Simulation summary

AlNaSi (P4/nmm)
functional: DFT-LDA
remark: doubtful: the average over energy may be far from the value at the Fermi level itself, and can even change the other way
N(E) within ~0.4 eV of EF: 0.152 states/eV per atom

GeTeTh (I4/mmm), (1 0 0) slab, film 8.3 angstroms in thickness
functional: PET-MAD-S 1.6 (machine-learned potential)
remark: doubtful: the cells may differ in a second way, such as a distortion that only some of them made, so their differences needn't come from the stated change
surface energy σ: 1.08 J m-2

Si2CGe (P3m1), (11-20) surface, 8.6 Å film
functional: GGA-PBE
remark: doubtful: it includes the strain energy of another functional's geometry
surface energy σ: 0.05 J m-2

B1 BaSe, (1 1 0) slab, film 4.7 angstroms in thickness
functional: PBE+D3
E_vac − E_VBM: 4.27 eV
experiment: BaSe (cubic, Fm-3m): ionisation energy 4.7 eV (298 K, photoelectric threshold)

Cd₆S₃Se₂Te (Cm)
functional: GGA-PBE
polycrystalline transverse sound velocity: 1.735 km/s
Debye temperature from elastic wave velocities: 189.4 K

CdHgS₂ (P3m1), (112̄0) slab, film 4.2 angstroms in thickness
functional: GGA-PBEsol
computed lowest direct bandgap: 1.895 eV

Al5P3As2 (Imm2), (100) surface, 7.9 Å film
functional: rSCAN
CBM depth below vacuum: 4.33 eV

matlockite-type BrFPb, isolated sheet, thickness of 2 layers
functional: rev-vdW-DF2
mean distance to the closest neighbouring atom: 2.760 Å
separation of the outermost nuclei along the surface normal: 13.51 Å
average interlayer spacing: 7.879 Å

A15 Nb3Sn (Pm-3n), As substituting for Sn, 1 in 8
functional: GGA-PBEsol
N(E) within ~0.4 eV of EF: 1.084 states/eV per atom

AgCuGa₂Se₄ (I4̄)
functional: r²SCAN0
computed bandgap energy: 2.20 eV

InGaS2 (P-6m2), neutral Ga-on-In antisite, 32-atom cell, from the pure elements
functional: MACE-MPA-0+D3(BJ) (machine-learned potential)
formation energy E_f: -0.22 eV

Cd₃MgO₈Zn₄ (P3m1), point defect Mg_Zn⁰ (site 2 of 2), 32-atom supercell, referenced to the pure elements
functional: PET-OMat-S+D3(BJ) (machine-learned potential)
formation energy E_f: -2.53 eV

Al₂Cu (P3̄m1), point defect Ga_Al, 1 out of 18
functional: GGA-PBEsol
unit cell dimension a: 2.850 Å
length of lattice vector c: 6.136 Å
mean distance between the dopant and its 12 nearest neighbours: 2.765 Å
relative variation of the volume per atom: 0.012 %

rock-salt NSc (Fm3̄m), (0 0 1) slab, film 6.8 angstroms in thickness
functional: revPBE
E_vac − E_VBM: 3.38 eV

CdGeN₂ (P3m1), (112̄0) slab, film 4.9 angstroms in thickness
functional: PW91
computed lowest direct bandgap: 0.308 eV

CuPt-ordered AsGa₂Sb, point defect Ge_As, 1 out of 7
functional: r²SCAN+SOC
remark: doubtful: it includes the strain energy of another functional's geometry
substitution energy: 0.93 eV

SSeW (R3m), isolated sheet, thickness of 2 layers
functional: PBE+D3(BJ)
mean distance to the closest neighbouring atom: 2.454 Å
separation of the outermost nuclei along the surface normal: 9.476 Å
average interlayer spacing: 6.213 Å

2H-AsGa
functional: PBE+D3(BJ)
computed bandgap energy: 0.21 eV
experiment: AsGa (F-43m): band gap 1.42 eV (300 K)

GaNbS₂Se₂ (Pm)
functional: r²SCAN+D3(BJ)
mean atomic volume: 22.5 Å³ per atom

GeO₈SiSn₂ (P1̄)
functional: GGA-PBE
remark: doubtful: it includes the strain energy of another functional's geometry
Ge₃SiO₈–Sn₃SiO₈ mixing energy (C2/m endmembers as reference): 11.75 meV/atom

zabuyelite (CLi₂O₃) (C2/c), (0 0 1) slab, film 11.5 angstroms in thickness
functional: GGA-PBE
computed lowest direct bandgap: 5.145 eV
experiment: bulk CLi2O3 (C2/c): optical gap 7.5 eV (roughly, between 7.1 and 7.6 eV by the onset's assumed shape, at 295 K, by reflection electron energy loss spectroscopy)

CoHf, film, in (110) orientation,, around 9 angstroms thick, outermost hafnium swapped out for iron
functional: GGA-PBEsol
N(E) within ~0.2 eV of EF: 0.878 states/eV per atom
spin polarization P close to the Fermi level: -34.61 %
largest single-site spin moment (m_max): 2.885 Bohr magnetons

AlRu₃Zr₂ (P3̄m1)
functional: MACE-MPA-0 (machine-learned potential)
shear modulus (VRH average): 100.8 GPa
Young's modulus E in the Hill approximation: 258.6 GPa
highest Γ-point phonon frequency of the simulation cell: 270.6 1/cm
ZrRu–AlRu mixing energy (Pm3̄m endmembers as reference): -36.43 meV/atom
Poisson's ratio (Voigt–Reuss–Hill average): 0.283
aggregate compressional wave velocity VP: 6.170 km/s

Bi2InSbTe6, sheet
functional: WC
remark: doubtful
E_vac − E_VBM: 4.97 eV

AlAs₂Ga (Cm), point defect Zn_Ga (site 2 of 2), 1 out of 9
functional: r²SCAN
substitution energy: 0.99 eV

SeS (P2), neutral S vacancy (next to 2 Se), 24-atom cell, Se-rich
functional: PBE+D3(BJ)
formation energy E_f: 1.16 eV

Hf2NbN3 (Cmcm)
functional: GGA-PBEsol
unit cell dimension a: 4.458 Å
length of lattice vector b: 13.37 Å
length of lattice vector c: 4.453 Å
mass per unit volume: 12.31 g/cc
mean distance to the closest neighbouring atom: 2.205 Å
shortest interatomic distance: 2.181 Å

B₈Nb₃Zr (P6/mmm)
functional: GGA-PBE
N(E) within ~0.4 eV of EF: 0.312 states/eV per atom

Li₄O₄Si (P1̄), point defect N_O (site 2 of 4), 1 out of 16
functional: PBEsol+D3(BJ)
total spin moment per cell: 1 Bohr magnetons
largest single-site spin moment (m_max): 0.651 Bohr magnetons

Ba₂O₆PbSn, film, in (100) orientation,, around 9 angstroms thick, outermost oxygen swapped out for selenium
functional: HSEsol
computed lowest direct bandgap: 0.651 eV

Ti2Cl3I2Br (Pm)
functional: optB88-vdW
formation enthalpy: -1.72 eV/atom

Si₃Sn (Fmm2), (0 1 0) slab, hydrogen-terminated film, 4.8 Å thick
functional: optB88-vdW
E_vac − E_VBM: 5.15 eV